alpha-cristobalite SiO2 (space group P43212), at 10 GPa / DFT (LDA) / electron band mass 0.46 mₑ; vs experimental value: SiO2 (amorphous): electron mass 0.5 m_e (film, tunnelling effective mass, thermally grown thin oxide, Fowler-Nordheim tunnelling)
Pb3S2Se (space group P-3m1) / DFT-PBEsol / heat of formation -0.55 eV per atom
trigonal Zn3BeS4 (space group P3m1) / PET-MAD-S 1.6+D3(BJ) (machine-learned potential) / incompressibility 82 GPa
orthorhombic ordered Mo0.5W0.5 (space group Cmmm) / SevenNet-l3i5 (machine-learned potential) (remark: without LO-TO splitting) / top zone-centre optical mode 217 cm^-1
monoclinic Ta2FeBiO8 (space group Cm), +2% strain along [010], no Poisson relaxation / PBE+U / calculated band gap 1.54 eV
LiBS2 (space group I-42d) / PET-OMat-S+D3(BJ) (machine-learned potential) / polycrystalline shear modulus in the Voigt-Reuss-Hill approximation 37.17 GPa / isotropic Young's modulus in the Voigt–Reuss–Hill (VRH) scheme 95.62 GPa / elastic tensor component C11 141.7 GPa / elastic tensor component C12 36.45 GPa / elastic tensor component C13 60.05 GPa / elastic tensor component C33 84.96 GPa
orthorhombic WTiSi4 (space group Amm2), uniaxially strained by -2.4% along [001] / DFT-r2SCAN / volume per atom 13.8 Å³/atom
tetragonal CuRhLa2Sb4 (space group P-4m2) / DFT-PBEsol / ρ 7.939 g/cc / mean nearest-neighbour (NN) spacing 2.916 Å / cell parameter a 4.431 Å / c-axis lattice parameter 9.923 Å / mean bond length between the Rh site and its 4 nearest neighbours 2.623 Å
rhombohedral Hf3Si3N8 (space group R3) / PET-OMat-S+D3(BJ) (machine-learned potential) / polycrystalline shear modulus in the Voigt-Reuss-Hill approximation 80.85 GPa / isotropic Young's modulus in the Voigt–Reuss–Hill (VRH) scheme 206.2 GPa / elastic tensor component C11 235.9 GPa / elastic tensor component C12 91.30 GPa / elastic tensor component C13 93.82 GPa / elastic tensor component C33 372.1 GPa
orthorhombic ZrMnO2Br2 (space group Pmm2) / vdW-DF-cx (remark: doubtful) / harmonic mean of the directional hole effective masses 1.662 mₑ
RuPO3, sheet / WC (remark: doubtful) / work function Φ 5.29 eV
tetragonal iron (Fe) (space group I4/mmm), uniaxially strained by -0.8% along [100] / DFT (LDA) / volume per atom 9.9 Å³/atom; vs experimental value: unstrained Fe (Im-3m): volume 11.78 Å³/atom (298 K, diffraction)
SiMoN2F4 (space group Amm2), on the lattice of GeMoN2F4 / PBE+D3(BJ) (remark: doubtful) / harmonic mean of the directional hole effective masses 1.986 mₑ
cubic Zr3PbO4F6 (space group Fm-3m), at a pressure of 4 GPa / DFT-PBEsol / calculated band gap 2.70 eV
tetragonal CuAl (space group P4/mmm), uniaxially strained by -0.75% along [110] / DFT-PBEsol / lowest optical-branch frequency at the BZ center (negative for an imaginary mode) 223.7 cm^-1
tetragonal ordered Zr0.5Ti0.5O2 (space group P-4m2) / GW (G0W0 from LDA) / calculated band gap 4.00 eV; vs experimental value: Zr0.5Ti0.5O2 (alloy, Pbcn): band gap 3.65 eV (diffuse reflectance at room temperature)
tetragonal ordered Ge2.5Si0.5N4 (space group I-4), -1% (001) biaxial strain / HSE06@PBE / calculated band gap 3.90 eV
CoAlCu2 (space group P4mm) / DFT-PBE / magnetization M 0.04 μ_B/atom
rhombohedral ordered GaTe0.5Se0.5 (space group R3m), -1.2% (0001) biaxial strain / rev-vdW-DF2 (remark: without LO-TO splitting) / top zone-centre optical mode 286 cm^-1
trigonal Sn2CuAu (space group P3m1), -1.2% (0001) biaxial strain / DFT-PBE / DOS within ~0.4 eV of EF 0.344 states/eV per atom / ΔE vs. the undeformed cell 3.030 meV atom⁻¹ / mean biaxial stress (tension positive) -1.825 GPa
orthorhombic Cd7SSe6 (space group Imm2) / DFT-PBEsol / harmonic mean of the directional hole effective masses 0.151 mₑ
cubic potassium hexafluoronickelate(IV) (K2NiF6) (space group Fm-3m) / CHGNet 0.3.0 (machine-learned potential) / volume per atom 15.4 Å³/atom
L10 PtZn / DFT-PBE / DOS within ~0.2 eV of EF 0.226 states/eV per atom / avg. Fermi velocity vF 11.31 10⁵ m/s / direction-averaged ωp 7.290 eV / ab-plane unscreened plasma frequency 6.572 eV / intraband plasma frequency ωp (E ∥ c) 8.549 eV / product of resistivity and electron mean free path, averaged over directions 10.78 10⁻¹⁶ Ω m²
tetragonal cesium tetrabromopalladate(II) (Cs2PdBr4) (space group P4/mmm) / RPBE / heat of formation -1.27 eV per atom